Calculated properties

Task: estimate the HSE06 result for Li3TaSb8O16 (space group C222).
Answer: calculated least direct gap 3.11 eV

Measurements on RuSb2 (Pnnm) find a smallest direct gap of 0.79 eV (orthorhombic marcasite-type, single crystal, along c, infrared reflectivity).
Task: estimate the HSE06 result for marcasite-type RuSb2.
Answer: calculated least direct gap 0.90 eV

Q: What does HSE06 give for FeSeS (space group Pmn21)?
A: The calculated least direct gap is 2.47 eV.

Q: What does HSE06 give for CuAlSi2P4 (space group I-4)?
A: The calculated least direct gap is 1.66 eV, the density is 3.03 g/cm³ and the energy above competing phases is -11 meV/atom.

Task: estimate the r²SCAN+rVV10 result for Li2MgSe2 (space group P-3m1).
Answer: calculated least direct gap 3.55 eV

Q: What does r²SCANh give for Cs2LuGaO4 (space group I-4)?
A: The calculated least direct gap is 4.81 eV, the density is 5.90 g/cm³ and the energy above competing phases is 27 meV/atom.

Q: What does HSE06 give for Cs3Rb6Tl3Re12Te29Se (space group R3)?
A: The calculated least direct gap is 1.65 eV.

Q: What does HSE06 give for LaBi2O3Cl3 (space group P4/nmm)?
A: The calculated least direct gap is 3.40 eV, the density is 6.70 g/cm³ and the energy above competing phases is 30 meV/atom.